First-principles data

DFT (PBEsol) predicts that Bi2WO6 [Aea2] (+1.6% uniaxial strain along [001], other dimensions held) has a theoretical smallest valence-to-conduction band gap at the same k-point of 2.117 eV.

DFT (PBEsol) predicts that LiAlS2 [Pmmm] has a theoretical smallest valence-to-conduction band gap at the same k-point of 0.538 eV.

RPBE gives a free-standing 2D crystal of SnSb$_2$Se$_2$Te$_2$ a theoretical smallest valence-to-conduction band gap at the same k-point of 0.519 eV.

DFT (LDA) predicts that ScGa2BP4 [Pm] has a theoretical smallest valence-to-conduction band gap at the same k-point of 0.816 eV.

As measured, Ti0.5Zr0.5O2 (alloy, Pbcn) at ambient pressure has a band gap of 3.65 eV (diffuse reflectance at room temperature). TPSS gives tetragonal ordered Ti$_{0.5}$Zr$_{0.5}$O$_2$ [P$\bar{4}$m2] (pressure: 3 GPa) a theoretical smallest valence-to-conduction band gap at the same k-point of 2.745 eV.

hybrid DFT (HSE06) gives trigonal GaIn$_5$N$_6$ [P3m1] a theoretical smallest valence-to-conduction band gap at the same k-point of 0.888 eV.

HSE06@PBE predicts that monoclinic PbCd$_3$Se$_2$Te$_2$ [Pm] has a theoretical smallest valence-to-conduction band gap at the same k-point of 1.634 eV.

Experimentally, unstrained CdSe (zincblende, F-43m) has a band gap of 1.7 eV (300 K). MS2 predicts that zinc-blende cadmium(II) selenide [F$\bar{4}$3m] (constrained to the HgSe lattice) has a theoretical smallest valence-to-conduction band gap at the same k-point of 0.869 eV.

GLLB-SC predicts that SnSi7C8 [Cm] (-4.5% uniaxial strain along [001]) has a theoretical smallest valence-to-conduction band gap at the same k-point of 2.592 eV.

GW (G0W0@PBE) gives orthorhombic BC$_2$P [P222$_1$] (-3.6% strain applied along the [100] axis) a theoretical smallest valence-to-conduction band gap at the same k-point of 1.498 eV.

HSE03 gives tetragonal Hf$_2$TiSiO$_8$ [I$\bar{4}$m2] (+2.4% strain applied along the [110] axis) a theoretical smallest valence-to-conduction band gap at the same k-point of 5.264 eV.

Experiment gives unstrained ZnO (zinc blende, F-43m) a band gap of 3.27 eV. GW (G0W0@PBE) predicts that zinc-blende ZnO (+1.6% strain applied along the [111] axis) has a theoretical smallest valence-to-conduction band gap at the same k-point of 1.622 eV.

HSE06@PBE gives trigonal ordered Mg$_{0.5}$Zn$_{0.5}$Se [P3m1] (+2.25% strain applied along the [11$\bar{2}$0] axis) a theoretical smallest valence-to-conduction band gap at the same k-point of 2.394 eV.

SCAN gives orthorhombic Si$_2$GeO$_6$ [C222] ((001) plane strained biaxially by -2.4%, remaining dimensions unchanged) a theoretical smallest valence-to-conduction band gap at the same k-point of 5.404 eV.

HSE06@PBE gives tetragonal ordered Hf$_{0.5}$Zr$_{0.5}$O$_2$ [P$\bar{4}$m2] (pressure: 3 GPa) a theoretical smallest valence-to-conduction band gap at the same k-point of 6.367 eV.

As measured, InSe (R3m) has a smallest direct gap of 1.35 eV (rhombohedral). GW (G0W0@PBE) predicts that γ-InSe [R3m] has a theoretical smallest valence-to-conduction band gap at the same k-point of 0.888 eV.

Experiment gives GaAs (F-43m) a band gap of 1.35 eV (direct). hybrid DFT (HSE06) predicts that zinc-blende gallium(III) arsenide has a theoretical smallest valence-to-conduction band gap at the same k-point of 0.745 eV.

Experimentally, unstrained TiO2 (rutile, P42/mnm) has a smallest direct gap of 3.2 eV. DFT (r2SCAN) gives rutile titania [P4$_2$/mnm] (+1.2% equibiaxial strain in (001)) a theoretical smallest valence-to-conduction band gap at the same k-point of 2.228 eV.

TASK gives tetragonal BaPbTi$_2$O$_6$ [P4/mmm] a theoretical smallest valence-to-conduction band gap at the same k-point of 2.699 eV.

DFT (PBEsol) predicts that monoclinic LiSb$_3$O$_8$ [P2$_1$/c] (pressure: 9 GPa) has a theoretical smallest valence-to-conduction band gap at the same k-point of 1.511 eV.

Experiment gives BaTiO3 (tetragonal, P4mm) a smallest direct gap of 3.13 eV (single crystal, 298 K, from k^2 extrapolation, optical absorption edge). DFT (r2SCAN) gives rhombohedral BaTiO3 [R3m] a theoretical smallest valence-to-conduction band gap at the same k-point of 3.187 eV.

HSE06@PBE predicts that orthorhombic Cd$_3$Pb$_5$O$_8$ [Imm2] has a theoretical smallest valence-to-conduction band gap at the same k-point of 2.347 eV.

SCAN gives hexagonal ordered Na$_{0.5}$Li$_{0.5}$Te [P6$_3$/mmc] a theoretical smallest valence-to-conduction band gap at the same k-point of 0.421 eV.

r²SCAN+D3(BJ) gives orthorhombic GaAl$_3$Sb$_2$As$_2$ [Amm2] a theoretical smallest valence-to-conduction band gap at the same k-point of 0.832 eV.